With HSE06@PBE, we obtain for monoclinic ordered Ge0.5Si0.5O2(0 0 1) (P21/c, no. 14) (7.0 Å thick) an E_vac − E_VBM of 8.5 eV.
Calculations on Cl_Se in rhombohedral HgZnSSe (R3m, no. 160) (dopant: Cl, 25%) with PBE+D3(BJ) yield a theoretical electronic gap between occupied and empty levels of 0.000 eV.
Calculations on MnP (Pnma) with PBEsol yield a formation energy per atom of -0.7 eV/atom. Experimentally, it has a formation enthalpy of -96.3 kJ/mol (powder).
Calculations on tetragonal SrNi2As2(1 0 1) (I4/mmm, no. 139) (3.8 Å thick) with PBEsol yield an average nearest-neighbor distance ⟨dNN⟩ of 2.405 Å, a slab thickness between the outermost nuclei of 2.973 Å and a separation of the closest pair of atoms of 2.271 Å.
With PBEsol, we obtain for V_Sn⁰ in trigonal ordered Sn0.25Ge0.75 (P3m1, no. 156) (Ge-rich environment, 36 atoms per supercell) a formation energy of 1.9 eV.
With PBEsol, we obtain for Ga_Pt (site 1 of 2) in hexagonal Mo3Mn3Pt2 (P-6m2, no. 187) (dopant: Ga, 25%) an a of 5.437 Å, a unit cell dimension c of 4.232 Å, an avg. dopant–NN distance (12 neighbors) of 2.705 Å and a lattice volume change on a per-atom basis of 0.215 %.
Calculations on AlAs(1 1 0) (16.2 Å thick) with PBE yield an average nearest-neighbor distance ⟨dNN⟩ of 2.470 Å, a slab thickness between the outermost nuclei of 14.66 Å and a separation of the closest pair of atoms of 2.447 Å.
With PET-OMAD-S (machine-learned potential), we obtain for tetragonal RuCuAl4(1 0 0) (I422, no. 97) (12.0 Å thick) a surface energy σ of 1.8 J m-2.
Calculations on P_O (2-fold site) in orthorhombic PbSrNb2O6 (Cmmm, no. 65) (1/18 substitution) with r²SCAN+rVV10 (remark: doubtful: it includes the strain energy of another functional's geometry) yield a substitution energy of 4.2 eV.
With HSE06@PBE, we obtain for P_O (next to 1 Mg and 3 Zn) in orthorhombic ordered Mg0.25Zn0.75O (Pmm2, no. 25) (1/16 substitution) (remark: doubtful) a theoretical largest gap near EF of 1.046 eV. When Mg0.25Zn0.75O (alloy, wurtzite, P63mc) is measured, the band gap is 3.8 eV (film, 300 K, optical absorption).
With PBEsol, we obtain for orthorhombic MgAg2(0 0 1) (Cmcm, no. 63) (4.8 Å thick) an average DOS within approximately ±0.2 eV of the Fermi level of 0.416 states/eV per atom.
With PBEsol, we obtain for D03 Fe3Ga(1 1 0) (8.0 Å thick) a surface energy σ of 2.2 J m-2.
With PBE, we obtain for V_Ni⁰ in C15 CaNi2 (24-atom supercell) an average DOS within approximately ±0.4 eV of the Fermi level of 0.790 states/eV per atom.
Calculations on rhombohedral W3Re(0001) (R-3m, no. 166) (3.6 Å thick) with PBEsol yield a surface energy σ of 3.6 J m-2.
Calculations on cubic ordered AlAs0.75P0.25 (P-43m, no. 215) with WC (remark: doubtful: it includes the strain energy of another functional's geometry) yield a mixing energy relative to AlP and AlAs in the F-43m structure of 4.742 meV atom⁻¹.
With r²SCAN+D3(BJ)-ATM, we obtain for the (001) surface of Ru2Pt (Immm) (4.1 Å film) an electron work function of 4.2 eV.
Calculations on cubic MoAl12(0 0 1) (Im-3, no. 204) (11.4 Å thick) with PBE yield a surface energy σ of 1.2 J m-2.
With r²SCAN+D3(BJ), we obtain for Bi_Mo in rhombohedral MoRe3S4Te4 (R3m, no. 160) (1/4 substitution) an average DOS within approximately ±0.4 eV of the Fermi level of 0.283 states/eV per atom.
Calculations on the (001) surface of Al2Cu (C2/m) (18.0 Å film) with EAM (force field) yield a surface energy σ of 1.1 J m-2.
Calculations on Hf3WSi8 (Amm2) with r2SCAN yield an average DOS within approximately ±0.4 eV of the Fermi level of 0.371 states/eV per atom.
Calculations on rhombohedral InGaSe3 (R32, no. 155) with r2SCAN (remark: doubtful: the average over energy may be far from the value at the Fermi level itself, and can even change the other way) yield an average DOS within approximately ±0.4 eV of the Fermi level of 0.258 states/eV per atom.
With SevenNet-0+D3(BJ) (machine-learned potential), we obtain for a neutral As-on-Ga antisite (site 1 of 6) in Ga6AsSb5 (P3m1) (36-atom cell, from the pure elements) a formation energy of 0.9 eV.
With PBE0@PBE, we obtain for beta-SiC(1 1 0) (9.3 Å film with H-terminated surfaces) a theoretical lowest direct bandgap of 3.612 eV. In the lab, bulk SiC (3C, F-43m) shows a smallest direct gap of 6.0 eV (298 K).
Calculations on Br substituting for Te in TaNbS2Te2 (P-6m2) (25% Br) with LDA (remark: doubtful) yield an average DOS within approximately ±0.4 eV of the Fermi level of 0.647 states/eV per atom.
Calculations on AgInBr4 (P21/c) with r2SCAN yield a formation energy per atom of -0.9 eV/atom.
Calculations on θ-TaN (P-6m2, no. 187) with PBEsol yield an a of 2.924 Å, a unit cell dimension c of 2.871 Å, a density of 15.23 g/cm³, an average nearest-neighbor distance ⟨dNN⟩ of 2.216 Å and a separation of the closest pair of atoms of 2.216 Å. Measurements on it find a = 2.936, c = 2.886 Å (WC type). Measurements on TaN (hexagonal, P-62m) find a density of 14.36 g/cm³ (theoretical (X-ray) density).
Calculations on Mg2OsH6 (Fm-3m) with PBEsol yield an a of 6.613 Å. Experiment gives it a = 6.683 Å (K2PtCl6 type, powder, X-ray and neutron diffraction).
With PBE+D3(BJ), we obtain for trigonal ordered PtSe1.5Te0.5 (P3m1, no. 156) an a of 3.849 Å, a unit cell dimension c of 9.707 Å, a density of 10.06 g/cm³, an average nearest-neighbor distance ⟨dNN⟩ of 2.568 Å and an average layer-to-layer distance of 9.707 Å.
Calculations on monoclinic LiSbS2 (C2/c, no. 15) with PBEsol yield an a of 7.588 Å, a lattice parameter b of 7.593 Å, a unit cell dimension c of 6.650 Å, a density of 4.068 g/cm³, an average nearest-neighbor distance ⟨dNN⟩ of 2.629 Å and a β (conventional cell) of 124.7 °. Measurements on LiSbS2 (C2/c) find a = 8.021, b = 7.924, c = 6.699 Å (293 K, powder X-ray diffraction, on the paper's own axes).
Calculations on the (110) surface of β-MoGe2 (I4/mmm) (11.8 Å film) with PBEsol yield an average DOS within approximately ±0.2 eV of the Fermi level of 0.689 states/eV per atom.
Calculations on CuAl2-type Zr2Ni(1 0 1) (6.1 Å thick) with r2SCAN (remark: doubtful: it includes the strain energy of another functional's geometry) yield a surface energy σ of 1.9 J m-2.
With PBEsol, we obtain for hcp Y(10-11) (8.2 Å thick) an average nearest-neighbor distance ⟨dNN⟩ of 3.393 Å, a slab thickness between the outermost nuclei of 5.626 Å and a separation of the closest pair of atoms of 3.378 Å.